| crystal | space group | case | measured | theory | remark | computed minimum direct band gap [eV] |
|---|---|---|---|---|---|---|
| niningerite (MgS) | - | (001) surface plane, film thickness 10.4 Å | - | r²SCAN | - | 4.037 |
| PbMgSSe | #160 | - | - | HSE06@PBE | - | 1.663 |
| PbCd4S5 | C2/m | (010) surface, 3.9 Å film | - | PBE0@PBE | - | 3.468 |
| GeSc2SeTe3 | Imm2 | (010) surface, 8.7 Å film | - | HSE06 | - | 1.194 |
| (110)-oriented zinc-blende GaN surface | #216 | film thickness 8.0 Å | bulk GaN (zincblende, F-43m): band gap 3.3 eV (0 K) | PBE0@PBE | - | 3.317 |
| wolframite-type ScTaO4 | P2/c | (010) surface, 11.4 Å film | - | HSEsol | - | 5.628 |
| (010)-oriented ordered AlP0.75As0.25 surface | #8 | film thickness 7.8 Å | - | rSCAN | - | 1.812 |
| AsP | #5 | sheet, 1-layer slab | bulk AsP (alloy, Cmce): band gap 0.23 eV (FTIR absorption) | HSEsol | - | 1.401 |
| (100)-oriented ordered Sn0.5Ge0.5O2 surface | #65 | film thickness 13.1 Å | - | RPBE | - | 0.729 |
| ordered Si0.5Sn0.5 | #194 | - | - | HSE06@PBE | - | 0.824 |
| (001)-oriented MoCaO4 surface | #88 | film thickness 13.8 Å | bulk MoCaO4 (I41/a): band gap 3.87 eV (powder, optical band gap) | HSE06@PBE | - | 5.205 |
| (10-11)-oriented Mg2CaSb2 surface | #164 | film thickness 10.6 Å | - | PBEsol | - | 1.080 |
| BiSbGa2Te6 | #6 | sheet, 2 layers thick | - | r²SCAN | - | 0.455 |
| (10-10)-oriented wurtzite MgTe surface | #186 | film thickness 4.0 Å | bulk MgTe (β, wurtzite, P63mc): band gap 3.49 eV (direct) | HSE06@PBE | - | 3.672 |
| (100)-oriented ordered SrZr0.5Ti0.5O3 surface | #87 | film thickness 11.1 Å | - | HSE06+D3(BJ) | - | 4.712 |
| SnSSe | #156 | sheet, 5 layers thick | - | HSE03 | - | 1.533 |
| SnHf2S6 | #12 | - | - | PBEsol | - | 1.277 |
| trigonal Te | #152 | - | band gap 0.32 eV (298 K) | PBEsol | doubtful: the gap is so narrow that the bands may be crossed or inverted | 0.161 |
| Si3H | - | sheet, F substitution at the outermost H sites | - | r²SCAN | - | 1.609 |
| (110)-oriented chalcopyrite MgGeP2 surface | - | film thickness 6.2 Å | bulk MgGeP2 (sphalerite, F-43m): band gap 2.0 eV | HSE06@PBE | - | 1.256 |
| LaYO3 | P-3m1 | - | - | HSE06@PBE | - | 5.673 |
| Y4CdAs4S | R3m | (11-20) surface, 9.0 Å film | - | LDA | - | 1.118 |
| (110)-oriented HfSr2SiO6 surface | #225 | film thickness 5.5 Å | - | PBEsol | - | 1.613 |
| (010)-oriented ordered Cd0.5Zn0.5Se0.75Te0.25 surface | #8 | film thickness 10.5 Å | - | PBEsol | - | 1.402 |
| (110)-oriented ZnBeO2 surface | #122 | film thickness 6.1 Å | - | PBE | - | 2.887 |
| (11-20)-oriented CdCs4AsP surface | #160 | film thickness 12.4 Å | - | r²SCAN | - | 0.790 |
| YN | - | (001) film, about 7 Å thick | - | HSE03 | - | 1.067 |
| ordered In0.75Ga0.25Se | #6 | sheet, 1-layer slab | - | HSE06 | - | 2.535 |
| GaS | #166 | sheet, 3 layers thick | GaS (3-layer polytype, R-3m): band gap 2.55 eV (film, room-temperature photoluminescence) | LDA | - | 1.506 |
| BaSeS | Cc | (010) surface, 4.9 Å film | - | HSE06@PBE | - | 2.764 |
| hexagonal Na3P | P63/mmc | (0001) surface, 17.5 Å film | - | HSE06@PBE | doubtful: the k-mesh, or the interpolation on it, may be too coarse | 1.100 |
| Mg2SSe | R3m | (11-20) surface, 8.3 Å film | - | r²SCAN | - | 3.553 |